Benchmark for C25H23NO (C2)

### Volume
| source | value | notes |
|---|---|---|
| rVV10 | 9.138 Å³/atom | calculated |
| measured | 9.46 Å³/atom | 150 K, diffraction |